DFT results

When TiHf2TaSi4 (Pmmm) is calculated with GGA-PBEsol, the unit-cell edge length a is 3.706 angstrom, the length of lattice vector b is 4.537 angstrom, the cell length c is 7.552 angstrom, the density ρ is 9.130 g/cm^3 and the average distance from each atom to its closest neighbor is 2.618 angstrom. We ran GGA-PBE on HfNbO4 (R-3m) and found that its unit-cell edge length a is 3.562 angstrom, its cell length c is 17.61 angstrom, its density ρ is 8.634 g/cm^3, its average distance from each atom to its closest neighbor is 2.180 angstrom and its shortest distance between niobium and a neighbouring atom is 2.176 angstrom. As measured, LiInSn (F-43m) has a = 6.676 Å (powder, diffraction). When half-Heusler LiInSn (F-43m) is calculated with GGA-PBE, the unit-cell edge length a is 6.778 angstrom, the density ρ is 5.128 g/cm^3 and the average distance from each atom to its closest neighbor is 2.935 angstrom. When Ba2BiNbO6 (P4/mmm) is calculated with GGA-PBE, the unit-cell edge length a is 4.324 angstrom, the cell length c is 8.645 angstrom, the density ρ is 6.908 g/cm^3 and the average distance from each atom to its closest neighbor is 2.265 angstrom. We ran PBE+U on Sr2IrMnO6 (P21/c) and found that its unit-cell edge length a is 5.689 angstrom, its length of lattice vector b is 5.724 angstrom, its cell length c is 9.827 angstrom and its conventional-cell β is 125.2 °. Experimentally, GaN (P63mc) has a = 3.18, c = 5.16 Å and a density of 6.1 g/cm³ (hexagonal, 293 K). We ran LDA on gallium mononitride and found that its unit-cell edge length a is 3.156 angstrom, its cell length c is 5.144 angstrom, its density ρ is 6.268 g/cm^3 and its average distance from each atom to its closest neighbor is 1.930 angstrom. When BaAg2S2 (P-3m1) is measured, a = 4.386, c = 7.194 Å (diffraction). We ran GGA-PBEsol on BaAg2S2 (P-3m1) and found that its unit-cell edge length a is 4.314 angstrom, its cell length c is 7.148 angstrom, its density ρ is 6.012 g/cm^3, its average distance from each atom to its closest neighbor is 2.715 angstrom, its minimum first-shell distance around S is 2.616 angstrom and its distance from S to its farthest first-shell neighbor is 2.628 angstrom. When Mo3Sb2 (R-3m) (pressure: 6 GPa) is calculated with r²SCAN, the unit-cell edge length a is 5.709 angstrom, the cell length c is 19.98 angstrom, the density ρ is 9.387 g/cm^3, the average distance from each atom to its closest neighbor is 2.730 angstrom, the minimum first-shell distance around Mo is 2.675 angstrom and the distance from Mo to its farthest first-shell neighbor is 2.989 angstrom.